DFT results

Formula & Symmetry & System & Functional & Volume [Å³ per atom] & lab value \\
\hline
ε-triiron nitride & - & - & r²SCAN & 10 & volume = 10.58 Å³/atom (diffraction) \\
hexagonal Ti₂CuPdGa₂ & P6̄m2 & - & TM & 15 & - \\
BaPdZn2Al & Imm2 & at 2 GPa & PET-MAD-S 1.6 (machine-learned potential) & 21 & - \\
trigonal MgCdSnS₃ & P3m1 & biaxially strained by +0.5% in the (112̄0) plane & r²SCAN & 21 & - \\
Ga3AlP4 & P-4m2 & +1.5% biaxial strain in the (001) plane & BEEF-vdW & 21 & - \\
rhombohedral BeZnS₂ & R3m & biaxially strained by +0.8% in the (0001) plane & MS2 & 17 & - \\
SrLa2AlN & P4/mmm & - & r2SCAN+D4 & 27 & - \\
hexagonal FePb & P6/mmm & - & HSE & 22 & - \\
tetragonal Sc₄Hf₂AlInC₂ & I4/mmm & - & PET-OMat-S (machine-learned potential) & 18 & - \\
Pd5GaP & P4/mmm & - & SevenNet-0 (machine-learned potential) & 15 & - \\
BaAg2HfSe4 & I222 & - & r²SCAN & 28 & - \\
cubic RbGaH₄ & F4̄3m & - & GGA-PBEsol & 17 & - \\
magnesium metasilicate post-perovskite & - & +1% strain applied along the [010] axis & r²SCAN & 8 & unstrained MgSiO3 (Pbca): volume = 10.43 Å³/atom (diffraction) \\
orthorhombic YNi & Cmcm & - & MS-B86bl & 20 & YNi (Pnma): volume = 20.34 Å³/atom (diffraction) \\
orthorhombic CaRuZn & Imma & - & r2SCAN+SOC & 18 & - \\
trigonal MgGeTeO₆ & P312 & - & GGA-PBEsol & 11 & - \\
trigonal Si₃C & P3̄m1 & +2% strain applied along the [112̄0] axis & r²SCAN & 15 & - \\
gamma-magnesium silver antimonide & - & - & DFT-LDA & 22 & MgAgSb (I-4c2): volume = 22.27 Å³/atom (diffraction) \\
Al2In2N2PAs & Pmm2 & -1% biaxial strain in the (100) plane & GGA-PBEsol & 17 & - \\
trigonal Lu₃N₂ & P3̄m1 & - & PET-OMAD-S (machine-learned potential) & 16 & - \\
tetragonal LaNi₂P₂ & I4/mmm & - & GGA-PBEsol & 15 & volume = 15.47 Å³/atom (diffraction) \\
tetragonal TaPd₆Sn & P4/mmm & - & r2SCAN+rVV10 & 15 & - \\
cubic NbIrCoAl & F4̄3m & - & PET-OMat-S (machine-learned potential) & 15 & - \\
monoclinic Be₂Zn₃CdSe₂Te₄ & C2 & +2% strain applied along the [100] axis & GGA-PBEsol & 25 & - \\
monoclinic AuAsO₂ & P2₁/m & - & optB88-vdW & 15 & - \\
TaNbCu3Al3 & P4mm & +1.5% biaxial strain in the (001) plane & mBEEF & 15 & - \\
tetragonal HfZr₂NiRu₂ & I4mm & - & HSEsol & 16 & - \\
tetragonal Ti₂MoNi & P4/mmm & - & HSE03+SOC & 15 & - \\
LiGaSe2 & I-42d & - & MACE-MPA-0 (machine-learned potential) & 24 & LiGaSe2 (Pna21): volume = 22.98 Å³/atom (diffraction) \\
orthorhombic Co₂WSi₂ & Fmmm & - & MACE-MPA-0 (machine-learned potential) & 12 & - \\
Si & Ia-3 & - & r2SCANh & 18 & volume = 18.26 Å³/atom (diffraction) \\
hexagonal Ti₄ZnInO₂ & P6̄m2 & - & r²SCAN & 14 & - \\